Formula; Space group; Theory; V/N [Å^3/atom]; measured
full-Heusler Ni2HfSn; Fm-3m; r2SCAN+D4; 15.0; volume = 15.19 Å³/atom (diffraction)
CsCl-type zirconium cobalt; -; DFT (PBEsol); 15.5; volume = 16.29 Å³/atom (diffraction)
NaBaP3O9; P212121; r2SCAN meta-GGA; 14.1; volume = 14.02 Å³/atom (diffraction)
B31 nickel monosilicide; -; revTPSS; 11.7; volume = 12.15 Å³/atom (diffraction)